According to r²SCAN, Mg2SnTl2Te4 (C2/m, no. 12) has a frequency of the lowest Γ-point optical mode (negative values denote imaginary frequencies) of 21.97 cm^-1.
At the PBEsol+D3(BJ) level, Sr2BaLi3P3 (R32, no. 155) (remark: doubtful) shows a mh* (harmonic average over directions) of 0.200 m0.
Measurements on Sr2BN2Cl (Pnma) find a volume of 19.87 Å³/atom (diffraction). According to PET-OMat-S (machine-learned potential), Sr2BN2Cl (R-3m, no. 166) has an average volume per atom of 21 Å³ per atom.
At the r2SCAN+D3(BJ)-ATM level, Ga4C3 (R-3m, no. 166) shows an average volume per atom of 12 Å³ per atom.
According to r²SCAN, AlPtCoMn (F-43m, no. 216) has a density of states N(E) averaged over approximately EF ± 0.2 eV of 0.215 states/eV per atom, a mean Fermi velocity ⟨vF⟩ of 7.761 10⁵ m/s, a spin polarization around the Fermi energy of 70.44 % and a maximum site-projected spin moment of 3.646 μ_B.
According to r²SCAN, RhV6Si (Pm-3, no. 200) has a density of states N(E) averaged over approximately EF ± 0.2 eV of 1.124 states/eV per atom, a VRH shear modulus G of 104.9 GPa, a Young's modulus (Voigt–Reuss–Hill average) of 271.5 GPa, a stiffness matrix element C11 of 386.0 GPa, a stiffness matrix element C12 of 136.6 GPa and a stiffness matrix element C44 of 93.44 GPa.
At the MS-B86bl level, GaTi2N (R3m, no. 160) shows a formation energy of -1.2 eV per atom.
According to LDA, WNb2B6 (R-3m, no. 166) has an average volume per atom of 9 Å³ per atom.
According to PBEsol, Cu2SOH2 (Pmn21, no. 31) (remark: doubtful) has a mean high-frequency relative permittivity of 5.660 and a mean long-wavelength refractive index of 2.379.
At the r²SCAN level, Al3Zn2Ba (P6/mmm, no. 191) shows a density of states N(E) averaged over approximately EF ± 0.2 eV of 0.405 states/eV per atom, a ħω_p (directional average) of 5.949 eV, a free-carrier plasma energy in the ab plane of 5.862 eV, a bare c-axis plasma frequency ωp,c of 6.120 eV, a ρ0λ averaged over transport directions of 12.67 10⁻¹⁶ Ω m² and a basal-plane ρλ of 12.65 10⁻¹⁶ Ω m².
At the revPBE0 level, CrLi2OF5 (Cm, no. 8) shows an average volume per atom of 12 Å³ per atom.
According to PBEsol, PbLiCa (I4/mmm, no. 139) has a formation energy of -0.4 eV per atom.
At the HSE06 level, Nb2TaRh (P4/mmm) (remark: without LO-TO splitting) shows a highest Γ-point phonon frequency of 224 cm^-1.
According to HSE06, Cu2Ni (P-62m, no. 189) has a theoretical E_gap of 0.0 eV.
According to PBEsol, BaMg4Ga2Sn (P4/mmm) has a bulk modulus B of 42 GPa.
According to optB88-vdW, Sc6AlSn (P4/mmm) has a density of states N(E) averaged over approximately EF ± 0.2 eV of 1.702 states/eV per atom.